{"formula": "ScZr", "sg": "P-6m2", "xc": "r²SCAN+rVV10", "formation energy [eV/atom]": 0.0}
{"formula": "Gd2MoO6", "sg": "C2/c", "xc": "r²SCANh", "formation energy [eV/atom]": -3.1}
{"formula": "Li2Mn3I8", "sg": "R-3m", "xc": "r²SCAN+rVV10", "formation energy [eV/atom]": -0.9}
{"formula": "ZrN", "sg": "P63/mmc", "experimental value": "ZrN (Fm-3m): formation enthalpy = -87 kcal/mol (298 K)", "xc": "r2SCAN", "formation energy [eV/atom]": -2.0}
{"formula": "Zn2Zr3O8", "sg": "P63mc", "xc": "r2SCAN", "formation energy [eV/atom]": -2.9}
{"formula": "ε-NiIn", "experimental value": "formation enthalpy = -47.35 kJ/mol (298.15 K, experimental value quoted from Schmid)", "xc": "r2SCAN", "formation energy [eV/atom]": -0.2}
{"formula": "CuNbTe2", "sg": "P21/m", "xc": "r²SCAN+rVV10", "formation energy [eV/atom]": -0.4}
{"formula": "Sc4V23CuGe24", "sg": "C2", "xc": "r2SCAN", "formation energy [eV/atom]": -0.4}
{"formula": "TiV2C2", "sg": "Immm", "xc": "r2SCAN", "formation energy [eV/atom]": -0.7}
{"formula": "BiGaTe2", "sg": "R3m", "xc": "r²SCAN+rVV10", "formation energy [eV/atom]": -0.1}
{"formula": "ThAl3", "sg": "P63/mmc", "experimental value": "formation enthalpy = -26.7 kcal/mol (298 K)", "xc": "r2SCAN", "formation energy [eV/atom]": -0.4}
{"formula": "ordered Zr0.5Ti0.5Si", "sg": "Pmn21", "xc": "r2SCAN", "formation energy [eV/atom]": -0.9}
{"formula": "PrB3O6", "sg": "C2/c", "xc": "r2SCAN", "formation energy [eV/atom]": -3.0}
{"formula": "Ti4NH", "sg": "I41md", "xc": "r2SCAN", "formation energy [eV/atom]": -0.9}
{"formula": "Cu16MnGa15Se24S8", "sg": "P1", "xc": "r2SCAN", "formation energy [eV/atom]": -0.6}
{"formula": "BaCuSF", "sg": "P4/nmm", "xc": "r²SCAN+rVV10", "formation energy [eV/atom]": -2.3}